Computed values

Zn3CdSe4 in Amm2 by PBEsol -> average volume per atom 25.0 Å³ per atom
SnSb2Te4 in R-3m by rVV10 -> average volume per atom 34.1 Å³ per atom [expt.: volume 31.94 Å³/atom (diffraction)]